First-principles data

orthorhombic Ag3Au3NbS8Ta (No. 21)
functional: r2SCAN
average distance from Au to its 4 nearest neighbors: 2.506 angstrom

triclinic Au2Br5I3Tl2 (No. 1), +1.5% biaxial strain in the (001) plane
functional: HSE06
calculated minimum direct band gap: 1.328 eV

cubic Fe3Ge (No. 221), +0.8% biaxial strain in the (001) plane
functional: r2SCAN
V/N: 12.4 Å^3/atom
measured: unstrained Fe3Ge (P63/mmc): volume = 12.21 Å³/atom (diffraction)

triclinic GeO4Si (No. 1)
functional: r2SCAN
frequency of the lowest Γ-point optical mode (negative values denote imaginary frequencies): 64.99 cm^-1
mean clamped-ion dielectric constant: 2.640
directionally averaged long-wavelength refractive index: 1.625

1T-vanadium disulfide, +1.12% shear strain between [11-20] and [0001]
functional: LDA (VWN)
density of states within about 0.2 eV of the Fermi energy: 0.848 states/eV per atom
average v_F: 2.652 10⁵ m/s
maximum site-projected spin moment: 0.000 μ_B

rhombohedral Al2As3In3Sb2 (No. 160)
functional: HSE12s+SOC
calculated bandgap energy: 0.00 eV

BeZnSnPbP4 (I-4)
functional: PBEsol
remark: doubtful: the gap is so narrow that the bands may be inverted
m_h* (harmonic average over directions): 0.125 mₑ

monoclinic CoS4Sb (No. 12)
functional: rVV10
frequency of the lowest Γ-point optical mode (negative values denote imaginary frequencies): 118.1 cm^-1

CoNiF2Br2 (Pm)
functional: BEEF-vdW
V/N: 20.1 Å^3/atom

rhombohedral Nb3Se2 (No. 166)
functional: HSE06
heat of formation: -0.26 eV atom⁻¹

rhombohedral Ga2SeTe (No. 166)
functional: HSE06
remark: without LO-TO splitting
highest-frequency Γ mode without LO–TO splitting: 166 cm^-1

orthorhombic Ba2O7Ta2 (No. 74), on the lattice of Ba2Bi2O7
functional: PBEsol
remark: without LO-TO splitting
highest-frequency Γ mode without LO–TO splitting: 739 cm^-1

orthorhombic AlIrMoW (No. 47)
functional: HISS
remark: doubtful
average v_F: 5.317 10⁵ m/s

C11b AlCr2 (No. 139), -0.8% biaxial strain in the (110) plane
functional: r2SCAN
frequency of the lowest Γ-point optical mode (negative values denote imaginary frequencies): 235.8 cm^-1

rhombohedral AsO3Y (No. 160)
functional: HSE06
remark: doubtful
m_h* (harmonic average over directions): 3.312 mₑ

monoclinic Cu2GeHgSSeTe2 (No. 8)
functional: MS-PBEl
calculated bandgap energy: 0.00 eV

rhombohedral HgInPTe (No. 160), -1.5% biaxial strain in the (10-10) plane
functional: r2SCAN
frequency of the lowest Γ-point optical mode (negative values denote imaginary frequencies): 23.61 cm^-1

rhombohedral MgPb3S5Sn (No. 160), -1.2% uniaxial strain along [0001]
functional: r2SCAN
calculated minimum direct band gap: 0.570 eV

trigonal GeSi (No. 156), +4.5% biaxial strain in the (0001) plane
functional: Tersoff (force field)
remark: without LO-TO splitting
highest-frequency Γ mode without LO–TO splitting: 424 cm^-1
measured: Si0.5Ge0.5 (diamond-type random alloy, Fd-3m): highest zone-centre phonon = 490 cm⁻¹ (film, 300 K, Raman scattering)

Mg8Cu2AlZn (P422), +0.5% uniaxial strain along [001]
functional: SevenNet-l3i5 (machine-learned potential)
remark: without LO-TO splitting
highest-frequency Γ mode without LO–TO splitting: 282 cm^-1

monoclinic AlAu2 (No. 11)
functional: PBEsol
frequency of the lowest Γ-point optical mode (negative values denote imaginary frequencies): 51.25 cm^-1

V8Pd (I4/mmm), at 3 GPa
functional: r2SCAN
frequency of the lowest Γ-point optical mode (negative values denote imaginary frequencies): 147.8 cm^-1

CaZnOSe (P63mc)
functional: r2SCAN
m_h* (harmonic average over directions): 0.410 mₑ

beta-hafnium molybdate (No. 15), -2% biaxial strain in the (001) plane
functional: HSE06
calculated bandgap energy: 4.47 eV